rhombohedral Na2CdSe2O6 (space group R-3m)
functional: MACE-MPA-0 (machine-learned potential)
volume: 16 Å³/atom

monoclinic ordered Ga0.75Al0.25P0.5As0.5 (space group Pm), +0.8% biaxial strain parallel to (001)
functional: DFT (PBE)
maximum distance from P to its first-shell neighbors: 2.424 Å
strain perpendicular to the (001) plane: -0.401 %

tetragonal HfCoNiSi2 (space group I-4m2)
functional: DFT (PBE)
volume: 14 Å³/atom

monoclinic ordered W0.6Mo0.4 (space group C2/m), strained +3% in shear between [001] and [010]
functional: DFT (PBE)
mean density of states in a window of roughly ±0.2 eV centred on EF: 0.520 states/eV per atom

2H-MoTe2
functional: DFT-LDA
remark: without LO-TO splitting
top zone-centre optical mode: 297 1/cm
lab value: highest zone-centre phonon 290 cm⁻¹ (micro-Raman)

zinc-blende BeS (space group F-43m), -2% uniaxial strain along [001]
functional: r2SCAN meta-GGA
volume: 14 Å³/atom

BiScO3 (space group R3c), -1.5% biaxial strain in the (0001) plane, other dimensions held
functional: DFT (PBEsol)
me*: 0.74 m₀

orthorhombic SrTiO3 (space group Amm2)
functional: DFT (PBEsol)
unit-cell edge length a: 3.893 Å
lattice parameter b: 5.513 Å
c-axis lattice parameter: 5.517 Å
mass density: 5.145 g/cm³
average nearest-neighbour interatomic distance: 2.073 Å
minimum first-shell distance around Ti: 1.906 Å
lab value: SrTiO3 (Pm-3m): density 5118 kg/m³ (single crystal)

In3GaSe3S (space group P3m1), +1.6% biaxial strain in the (0001) plane
functional: PBE+D3(BJ)
strain perpendicular to the (0001) plane: -1.089 %

cubic perovskite CsMgF3, +2.4% (001) biaxial strain, out-of-plane dimension fixed
functional: HSE06@PBE
calculated energy gap: 8.8 eV

rhombohedral CaCdF4 (space group R-3m), +2.25% (10-10) biaxial strain, out-of-plane dimension fixed
functional: DFT-LDA
me*: 0.54 m₀

1:2 ordered perovskite Ba3CaTa2O9
functional: MACE-MPA-0 (machine-learned potential)
volume: 15 Å³/atom

α-GaN, -0.5% biaxial strain parallel to (0001)
functional: Stillinger-Weber (force field)
E(ε) − E(0): 0.734 meV atom⁻¹
average in-plane stress (tensile positive): -2.061 GPa

monoclinic ordered ScMg0.5Cd0.5AlO4 (space group Pm), lattice parameters set to Sc2MgCdGa2O8 values
functional: HSE03
calculated lowest direct bandgap: 4.363 eV

1T-VCl2 (space group P-3m1)
functional: PBE+D3(BJ)
remark: not the ground state
me*: 1.21 m₀

tetragonal EuCa (space group P4/mmm)
functional: DFT (PBE)
remark: not the ground state
average Fermi velocity: 2.335 10⁵ m/s
maximum spin magnetic moment on a single atom: 6.895 μ_B

tetragonal BScN2 (space group P-4m2)
functional: HSE06 hybrid DFT
calculated lowest direct bandgap: 2.042 eV

monoclinic Na2CaSnO4 (space group C2/m), +0.8% biaxial strain parallel to (010)
functional: DFT-LDA
remark: doubtful: it includes the strain energy of another functional's geometry
E(ε) − E(0): 4.247 meV atom⁻¹

monoclinic ordered InGa0.5Al0.5O3 (space group Cm)
functional: SevenNet-0 (machine-learned potential)
remark: without LO-TO splitting
top zone-centre optical mode: 689 1/cm

Hg4Te3Se (space group P-43m)
functional: DFT (PBE)
mass density: 7.429 g/cm³
average nearest-neighbour interatomic distance: 2.800 Å
unit-cell edge length a: 6.562 Å
average distance from the Hg site to its 4 nearest neighbors: 2.842 Å

hexagonal-diamond Ge (space group P63/mmc), +2.4% biaxial strain in the (10-10) plane
functional: r2SCAN meta-GGA
remark: without LO-TO splitting
top zone-centre optical mode: 287 1/cm
lab value: unstrained Ge (4-layer polytype, P63/mmc): highest zone-centre phonon 299 cm⁻¹ (powder, Raman)

orthorhombic Mn2FeNi3 (space group Pmmm)
functional: DFT (PBEsol)
maximum distance from Fe to its first-shell neighbors: 2.482 Å

rhombohedral AuFe (space group R-3m)
functional: DFT-LDA
E_form: 0.3 eV/atom

Zn3CdS2SeTe (space group Cm), +1.5% biaxial strain in the (001) plane
functional: WC
calculated energy gap: 0.3 eV

orthorhombic Li2GeO3 (space group Cmc21), +1% biaxial strain parallel to (010)
functional: r2SCAN meta-GGA
me*: 0.53 m₀

tetragonal TiMoRu3Ni3 (space group P4mm)
functional: MACE-MPA-0 (machine-learned potential)
compression modulus: 217 GPa

rhombohedral ordered Hg0.5Zn0.5S (space group R3m)
functional: PBE+D3(BJ)
Voigt–Reuss–Hill shear modulus: 20.73 GPa
Hill Young's modulus EH: 56.15 GPa
C11: 92.00 GPa
C12: 46.20 GPa
C13: 46.75 GPa

SiGe5N8 (space group Pm), +1% biaxial strain in the (001) plane
functional: DFT (PBE)
me*: 0.26 m₀

orthorhombic ordered Ga0.6Al0.4As0.4Sb0.6 (space group Imm2), strained +1.8% in shear between [001] and [010]
functional: HSE06@PBE
calculated lowest direct bandgap: 0.988 eV

tetragonal SrPbTi2O6 (space group P4/mmm), +1% biaxial strain parallel to (001)
functional: DFT (PBEsol)
calculated lowest direct bandgap: 1.959 eV

rhombohedral Ga2SeTe2 (space group R3m)
functional: SCAN
remark: doubtful: it includes the strain energy of another functional's geometry
E_form: -0.2 eV/atom

tetragonal ordered Ga0.5Al0.5Sb (space group P-4m2), external pressure of 1 GPa
functional: DFT (PBE)
lowest optical phonon frequency at Γ (imaginary shown as negative): 58.17 1/cm